Computed values

When Cs₂OsO₄ in Amm2 is calculated with r2SCAN meta-GGA, the theoretical density is 6.12 g/cm3, the E_hull (compound itself excluded from the hull) is -16 meV atom⁻¹ and the cohesion energy is 4.52 eV atom⁻¹.
When RuC₃O₃Cl₂ in C2/m is calculated with r2SCAN+rVV10, the cell volume per atom is 17.8 Å^3/atom.
In experiments on SrCO3 (Pnma), the volume is 12.84 Å³/atom (diffraction). We ran DFT (PBE) on strontium carbonate in Ama2 and found that its cell volume per atom is 14.8 Å^3/atom.
When Cd₂Mn₅Fe₂S₁₀ in C2 is calculated with r2SCAN+rVV10, the cell volume per atom is 21.8 Å^3/atom.
When Ra₃Dy₄O₉ in R32 is calculated with HSE06 hybrid DFT (remark: 4f levels left out), the calculated smallest direct band-gap energy Eg,dir is 4.33 eV.
We ran PBEsol, harmonic on Ra₂AcBiO₆ in Fm3̄m and found that its PBEsol frequency of the lowest zone-center optical mode (imaginary given as negative) is -126 cm^-1, its ω_max(Γ) (PBEsol, no NAC) is 655 cm^-1, its lowest cell-doubling zone-boundary phonon frequency from PBEsol (imaginary frequencies given as negative) is -109 cm^-1, its most negative imaginary-mode wavenumber calculated with the PBEsol functional (0 if none) is -126 cm^-1 and its upper edge of the PBEsol phonon spectrum is 661 cm^-1.
When LiGaRh₄O₈ in F4̄3m is calculated with r2SCAN meta-GGA, the theoretical density is 6.73 g/cm3, the E_hull (compound itself excluded from the hull) is 11 meV atom⁻¹ and the cohesion energy is 4.75 eV atom⁻¹.
When BiPtS in C2/c is calculated with r2SCAN+rVV10, the net magnetization is 0.00 μ_B/atom.
We ran r2SCAN meta-GGA on BiIrSe in Pca2₁ and found that its shear elastic modulus is 77 GPa and its Young's modulus is 193 GPa.
We ran r2SCAN meta-GGA on LaCoPtAl₅ in Imm2 and found that its E_form is -0.72 eV atom⁻¹.
We ran HSE06 hybrid DFT on K₂HgGeSe₄ in I4̄2m and found that its calculated band gap Eg is 2.37 eV.
We ran r2SCAN+U+rVV10 on TlMoCl6 in R-3m and found that its E_form is -0.98 eV atom⁻¹.
When LiOH·2H₂O in P4mm is calculated with r2SCAN+rVV10, the theoretical density is 1.36 g/cm3 and the cohesion energy is 3.62 eV atom⁻¹.
We ran r2SCAN meta-GGA on Gd₂Ir₆Cu₆Zn₅ in R3̄m and found that its shear elastic modulus is 63 GPa and its Young's modulus is 166 GPa.
When A15 Ta₃Si in Pm3̄n is calculated with r2SCAN meta-GGA, the cell volume per atom is 16.6 Å^3/atom.
When CsYCdTe₃ in Cmcm is calculated with r2SCAN+rVV10, the theoretical density is 5.37 g/cm3, the E_hull (compound itself excluded from the hull) is -20 meV atom⁻¹ and the cohesion energy is 3.64 eV atom⁻¹.